* orthorhombic Ba2BiSb2 in Immm: PBEsol volume 35 Å³ per atom [measured: volume = 36.55 Å³/atom (293 K, diffraction)]
* trigonal ZrPb2S5Se in P3m1: r2SCAN+D3(BJ) energy of formation -0.7 eV per atom
* hexagonal TiRhAs in P-62m: PET-OMat-S (machine-learned potential) bulk modulus 175 GPa
* orthorhombic Ta2ZrN3 in Ima2: PBEsol lowest optical phonon at the zone centre (negative if imaginary) 128.7 cm⁻¹, electron-phonon coupling constant λ 0.278, electrons' mean free path at 300 K 8.952 nm
* rhombohedral MoTa2VC3 in R3m: PBEsol density of states within about 0.2 eV of the Fermi level 0.466 states/eV per atom, shear modulus (Hill average) 122.3 GPa, Young's modulus (Hill average) 321.9 GPa, elastic constant C11 526.5 GPa, elastic constant C12 155.9 GPa, elastic constant C13 194.6 GPa
* tetragonal Ba2Ca4HfO8 in I4/mmm: MACE-MPA-0 (machine-learned potential) energy of formation -3.0 eV per atom
* monoclinic CaMgHfZrN4 in P2/m: MS-PBEl (remark: doubtful) mean electron mass 0.32 electron masses
* ZrRuFePb in F-43m, on the lattice of ZrRuFeSn: AM05 density of states within about 0.2 eV of the Fermi level 0.235 states/eV per atom, mean Fermi velocity 2.323 10⁵ m/s, largest spin moment on one atom 0.000 μB
* tetragonal MgCd2Be2Te5 in I-4m2: r2SCAN+D3(BJ) mean electronic relative permittivity 6.720, long-wavelength refractive index (mean over directions) 2.592, birefringence (extraordinary less ordinary index) 0.018
* rhombohedral Ga3Al2P2Sb3 in R3m, +0.5% biaxial strain in the (0001) plane: r2SCAN lowest optical phonon at the zone centre (negative if imaginary) 38.23 cm⁻¹
* monoclinic CaSbO2Cl in P21/m: r2SCAN+D3(BJ) volume 19 Å³ per atom
* cubic MoGe in P213: BEEF-vdW density of states within about 0.2 eV of the Fermi level 0.772 states/eV per atom
* rhombohedral LaScIn2O6 in R-3, +1.6% uniaxial strain along [11-20], other dimensions held: r2SCAN+rVV10 energy relative to the unstrained cell 2.863 meV/atom, uniaxial stress, positive in tension 3.783 GPa
* triclinic TaNb2Ru3Ni3Cu3 in P-1: N12 energy of formation -0.2 eV per atom
* MgIn2SnAs4 in I-42m, at 1 GPa: HSE06 calculated band gap 0.9 eV
* 3R-niobium disulphide in R3m, +0.5% biaxial strain in the (0001) plane: rVV10 density of states within about 0.2 eV of the Fermi level 1.017 states/eV per atom, mean Fermi velocity 2.025 10⁵ m/s, energy relative to the unstrained cell 0.763 meV/atom, mean in-plane stress, positive in tension 1.102 GPa
* TeSnO4 in P213: PBEsol (remark: doubtful) hole mass (harmonic mean over directions) 2.854 m_e
* monoclinic Al2InB2As5 in Cm: r2SCAN mean electron mass 0.31 electron masses
* orthorhombic lithium metatitanate (Li2TiO3) in Cmmm, on the lattice of Li2ZrO3: WC lowest optical phonon at the zone centre (negative if imaginary) -353.4 cm⁻¹
* cubic Mg3HgTe4 in P-43m, at 2 GPa: RS-DDH+SOC calculated smallest direct gap 1.990 eV
* SrP in P-62m: HSE03+SOC calculated band gap 0.9 eV
* orthorhombic VZn3 in Cmcm: PBEsol+DMFT calculated band gap 0.0 eV
* TiAl2Si in Cmcm: SCAN+rVV10 energy of formation -0.3 eV per atom
* tetragonal Ga2PBi in P-4m2: r2SCAN (remark: without LO-TO splitting) top optical phonon 311 cm⁻¹